{"formula": "rhombohedral As2SSe2", "sg": "R-3m, #166", "case": "(0001) in-plane biaxial strain of -0.75%", "xc": "rev-vdW-DF2", "strain perpendicular to the (0001) plane [%]": 0.786}
{"formula": "stannite copper cadmium germanium selenide", "sg": "I-42m, #121", "case": "under uniaxial strain of +0.8% in the [100] direction", "xc": "DFT (r2SCAN)", "softest optical mode frequency at q = 0 (negative if unstable) [cm⁻¹]": 46.35}
{"formula": "MnCuPtAu", "sg": "Pmmm", "xc": "DFT (r2SCAN)", "magnetic moment per atom [μ_B/atom]": 0.0}
{"formula": "rhombohedral InB4NP4", "sg": "R3m, #160", "case": "lattice fixed to that of InB4NAs4", "xc": "hybrid DFT (HSE06)", "calculated E_g (direct) [eV]": 1.288}
{"formula": "trigonal MgCdHg2Te4", "sg": "P3m1, #156", "xc": "DFT (PBEsol)", "elastic modulus C44 [GPa]": 10.53, "ν_H": 0.356, "polycrystalline longitudinal sound velocity [km s⁻¹]": 2.984, "transverse elastic wave velocity in the polycrystal [km s⁻¹]": 1.409, "θ_D from elastic constants [K]": 145.5}
{"formula": "NbAl3", "sg": "P63/mmc", "xc": "DFT (PBEsol)", "enthalpy of formation [eV/atom]": -0.2, "lab value": "NbAl3 (I4/mmm): formation enthalpy -28.4 kcal/mol (298 K)"}
{"formula": "cubic NiSnGe", "sg": "F-43m, #216", "xc": "hybrid DFT (HSE06)", "remark": "doubtful", "DOS near E_F (about ±0.4 eV) [states/eV per atom]": 0.269}
{"formula": "triclinic GePb3SiC4Sn", "sg": "P1, #1", "xc": "LAK", "remark": "doubtful: it includes the strain energy of another functional's geometry", "enthalpy of formation [eV/atom]": 1.0}
{"formula": "rhombohedral InGaAl2N4", "sg": "R-3m, #166", "case": "under uniaxial strain of -3% in the [0001] direction", "xc": "DFT (r2SCAN)", "unit cell dimension a [Å]": 3.013, "cell length c [Å]": 28.77, "density ρ [g/cm³]": 6.486, "average nearest-neighbour interatomic distance [Å]": 2.082, "distance from nitrogen to the closest atom in its first coordination shell [Å]": 2.045, "largest N–ligand distance in the first coordination shell [Å]": 2.244}
{"formula": "Sc3H2FBr3I3", "sg": "Cm", "xc": "LAK", "remark": "doubtful: it includes the strain energy of another functional's geometry", "enthalpy of formation [eV/atom]": -1.7}
{"formula": "BeZn2CdSe4", "sg": "P-42m", "xc": "DFT (r2SCAN)", "softest optical mode frequency at q = 0 (negative if unstable) [cm⁻¹]": 59.26, "average ε_∞": 6.237, "n_avg (long-wavelength limit, mean over directions)": 2.497}
{"formula": "tetragonal ScZr2MgN", "sg": "P4/mmm, #123", "xc": "PET-OMat-S (machine-learned potential)", "G_VRH [GPa]": 74.15, "E_Hill [GPa]": 182.1, "elastic modulus C11 [GPa]": 230.9, "elastic modulus C12 [GPa]": 66.37, "elastic modulus C13 [GPa]": 57.85, "elastic modulus C33 [GPa]": 185.7}
{"formula": "tetragonal Pt8NiPd", "sg": "P4/m, #83", "case": "(001) in-plane biaxial strain of -0.8%", "xc": "HSEsol", "magnetic moment per atom [μ_B/atom]": 0.5}
{"formula": "VSe2", "sg": "P42/mnm", "xc": "N12", "magnetic moment per atom [μ_B/atom]": 0.1}
{"formula": "Ca3CdO4", "sg": "Cmmm", "xc": "DFT (r2SCAN)", "density ρ [g/cm³]": 4.547, "average nearest-neighbour interatomic distance [Å]": 2.373, "unit cell dimension a [Å]": 6.716, "lattice constant b [Å]": 9.538, "cell length c [Å]": 3.383, "average distance from Ca to its 6 nearest neighbors [Å]": 2.378}
{"formula": "cubic CaZnSn", "sg": "F-43m, #216", "xc": "WC", "atomic volume [Å^3/atom]": 24, "lab value": "CaZnSn (P63mc): volume 23.86 Å³/atom (diffraction)"}
{"formula": "monoclinic magnesium metavanadate", "sg": "C2/m, #12", "xc": "AM05", "calculated bandgap energy [eV]": 2.6}
{"formula": "trigonal BeZn3Te4", "sg": "P3m1, #156", "xc": "SevenNet-0 (machine-learned potential)", "atomic volume [Å^3/atom]": 28}
{"formula": "rhombohedral BaSrIrGa", "sg": "R3m, #160", "xc": "DFT (PBEsol)", "remark": "without LO-TO splitting", "highest-frequency Γ mode without LO–TO splitting [cm⁻¹]": 209}
{"formula": "tetragonal LiBaScSb2", "sg": "I-4m2, #119", "xc": "DFT-LDA", "atomic volume [Å^3/atom]": 28}
{"formula": "GeSi3C4", "sg": "P-4m2", "case": "+3% uniaxial strain along [001]", "xc": "DFT (PBEsol)", "calculated bandgap energy [eV]": 1.1}
{"formula": "CdZn3SeTeS2", "sg": "Amm2", "xc": "PET-MAD-S 1.6 (machine-learned potential)", "bulk modulus B_0 [GPa]": 59}
{"formula": "trigonal In3Al3PAs5", "sg": "P3m1, #156", "xc": "DFT (PBEsol)", "transverse elastic wave velocity in the polycrystal [km s⁻¹]": 2.646, "θ_D from elastic constants [K]": 300.5}
{"formula": "LuSbO4", "sg": "P21/c", "xc": "DFT (r2SCAN)", "remark": "without LO-TO splitting", "highest-frequency Γ mode without LO–TO splitting [cm⁻¹]": 759}
{"formula": "cubic Co3PtN", "sg": "Pm-3m, #221", "case": "(001) in-plane biaxial strain of -1%", "xc": "DFT-LDA", "magnetic moment per atom [μ_B/atom]": 1.0}
{"formula": "Cr2Ge2STe3", "sg": "R3m", "xc": "SevenNet-0 (machine-learned potential)", "remark": "doubtful: it relaxed to a cell whose proportions differ from the given one's by over 8%", "atomic volume [Å^3/atom]": 23}
{"formula": "Mg3HgTe4", "sg": "P-43m", "case": "+1.5% uniaxial strain along [001]", "xc": "AM05", "atomic volume [Å^3/atom]": 34}
{"formula": "tetragonal Ag2CdGeS4", "sg": "I-4, #82", "xc": "DFT (PBEsol)", "remark": "doubtful", "direction-averaged lattice contribution to the thermal conductivity at 300 K [W/(m K)]": 0.927, "κ_lat ⊥ c at 300 K [W/(m K)]": 0.945, "lattice contribution to the c-axis thermal conductivity at 300 K [W/(m K)]": 0.891, "average lattice thermal conductivity of the isotopically pure crystal at 300 K [W/(m K)]": 0.931}
{"formula": "monoclinic disilver carbonate", "sg": "P2_1/m, #11", "case": "strained +0.75% in shear between [001] and [010]", "xc": "PET-OMat-S+D3(BJ) (machine-learned potential)", "remark": "without LO-TO splitting", "highest-frequency Γ mode without LO–TO splitting [cm⁻¹]": 1482}
{"formula": "hexagonal W2RhC", "sg": "P6_3/mmc, #194", "xc": "r²SCAN+SOC", "atomic volume [Å^3/atom]": 13}
{"formula": "LaRh2B2N", "sg": "I4/mmm", "xc": "DFT (PBEsol)", "bulk resistivity at room temperature [μΩ cm]": 10}
{"formula": "tetragonal Ir2CuNi", "sg": "I-4m2, #119", "xc": "PET-OMat-S (machine-learned potential)", "remark": "without LO-TO splitting", "highest-frequency Γ mode without LO–TO splitting [cm⁻¹]": 237}